Calculated properties

[r²SCAN] KFeF3 (Pm-3m): volume per atom = 13.8 Å^3/atom; vs measured: volume 13.98 Å³/atom (diffraction)
[r²SCAN] ThMn2Zn2 (I4/mmm): volume per atom = 19.3 Å^3/atom